Calculated properties

Task: estimate the r2SCAN+rVV10 result for WMo3Se8 (Imm2).
Answer: harmonic mean of the directional hole effective masses 0.917 m0

Task: estimate the GGA-PBE result for Zn3PbSn2P6 (P-4m2) (-2.4% equibiaxial strain in (100)).
Answer: cell length c 16.68 Å, mass per unit volume 4.993 g/cm3, mean NN distance 2.413 Å, min. Pb–1NN distance 2.594 Å, d_max from Pb to its first coordination shell 2.611 Å and strain perpendicular to the (100) plane 1.641 %

Q: What does HSEsol give for Cu2CdTiS4 (I-42m) (-2.25% biaxial strain in (110), no Poisson relaxation)?
A: The calculated Eg is 1.7 eV.

Task: estimate the GGA-PBE result for rock-salt yttrium arsenide (Fm-3m) ([001] axis strained by -2.25%, remaining dimensions unchanged) (remark: without LO-TO splitting).
Answer: top zone-centre optical mode 206 1/cm

Task: estimate the r2SCAN meta-GGA result for an ultrathin sheet of antimony(III) telluride (both in-plane lattice constants changed by -2%).
Answer: wavenumber of the lowest-lying optical phonon at the Brillouin zone centre (negative if imaginary) 45.79 1/cm

Q: What does MACE-MPA-0 (machine-learned potential) give for ZrTaSi4 (P2)?
A: The mean atomic volume is 15 Å³ per atom.

Q: What does MS2 give for TaRu (P4/mmm)?
A: The N(E) within ~0.2 eV of EF is 0.989 states/eV per atom and the average Fermi velocity is 4.928 10⁵ m/s.

Task: estimate the PET-OMat-S (machine-learned potential) result for ScInGaN3 (C2/m).
Answer: E_form -0.5 eV atom⁻¹

Task: estimate the GGA-PBEsol result for L12 Fe3Ga (Pm-3m).
Answer: mean atomic volume 12 Å³ per atom
In the lab, Fe3Ga (Pm-3m) shows a volume of 12.45 Å³/atom (diffraction).

Task: estimate the PBEsol+D3(BJ) result for In3GaTeSe3 (P3m1) (uniaxial strain ∥ [0001]: -1%).
Answer: calculated minimum direct band gap 0.193 eV

Q: What does r2SCAN+rVV10 give for BePbSTe (R3m) (uniaxial strain ∥ [11-20]: +2.4%)?
A: The calculated Eg is 0.0 eV.

Q: What does r2SCAN meta-GGA give for β-MgPd3 (Pm-3m)?
A: The N(E) within ~0.2 eV of EF is 0.872 states/eV per atom and the average Fermi velocity is 3.364 10⁵ m/s.

Task: estimate the HSE06@PBE result for β-quartz germania.
Answer: calculated Eg 5.1 eV
As measured, GeO2 (rutile, P42/mnm) has a band gap of 4.6 eV (single crystal, spectroscopic ellipsometry).

Task: estimate the GW (G₀W₀@PBEsol) result for ordered Zr0.5Ti0.5O2 (I-4m2) (+1% equibiaxial strain in (001)).
Answer: calculated minimum direct band gap 4.248 eV
In experiments on unstrained Zr0.5Ti0.5O2 (alloy, Pbcn), the band gap is 3.65 eV (diffuse reflectance at room temperature).

Task: estimate the GGA-PBEsol result for thortveitite-type In2Ge2O7 (C2/m) (at 6 GPa).
Answer: length of lattice vector a 6.607 Å, b 8.654 Å, cell length c 4.898 Å, mass per unit volume 5.887 g/cm3 and mean NN distance 1.807 Å
Experimentally, In2Ge2O7 (C2/m) has a = 6.647, b = 8.773, c = 4.918 Å (300 K, X-ray diffraction, on the paper's own axes).

Task: estimate the PET-OMAD-S (machine-learned potential) result for IrRhAl6 (P-6m2) (remark: without LO-TO splitting).
Answer: top zone-centre optical mode 414 1/cm